Calculated properties

At the r2SCAN+rVV10 level, defect chalcopyrite HgGa$_{2}$S$_{4}$ shows a volume of 22.4 Å³/atom. When it is measured, the volume is 22.21 Å³/atom (diffraction).

At the DFT (r2SCAN) level, the neutral point defect V$_\text{Hf}$ in ordered SrHf$_{0.75}$Ti$_{0.25}$O$_{3}$ in P-1, triclinic (hafnium chemical potential at its upper limit) shows a formation energy of 15.32 eV.

According to DFT (r2SCAN), Sr$_{3}$MoN$_{4}$ in C2/c, monoclinic (anion: N) has an energy of hydrolysis to NH3 of -1.60 eV per H₂O.

According to DFT (r2SCAN), Gd$_{2}$HgS$_{4}$ in Fd-3m, cubic (remark: the magnetic order is undecided) has a net magnetic moment of 0.00 μB/atom.

At the DFT (r2SCAN) level, a (201)-oriented surface of Ag$_{2}$CdSiSe$_{2}$S$_{2}$ in C2, monoclinic shows a surface energy of 0.39 J/m2.

At the RPA, on RPBE's structures level, the (001) surface of γ-TiCu in P4/nmm (sites: 1) shows an adsorption energy of H in the RPA of -0.47 eV.

At the r2SCAN+rVV10 level, MgSi2B2O8 in P-1 shows a formation energy of -2.72 eV/atom.

At the r2SCAN, against HSE06's band edges level, interstitial Ni in Zr3TiO8 in I-42m shows a defect's donor level, below the conduction-band bottom of 0.90 eV and a defect's deepest level, from the nearer band edge of 1.79 eV.

According to r2SCAN+rVV10, Y$_{5}$Pb$_{3}$ in P6$_{3}$/mcm, hexagonal has a bulk modulus of 65 GPa.

According to DFT (r2SCAN), a neutral N vacancy defect (VN) in Y₃AgN in Imma has a change of the net moment by a vacancy of 0.00 μB.

According to DFT (r2SCAN), a (310)-oriented surface of Pr$_{2}$CdSi$_{2}$ in P4/mbm, tetragonal has a work function of 3.40 eV.

According to r2SCAN+rVV10, ScV3O9 in C2/c has a volume of 16.0 Å³/atom.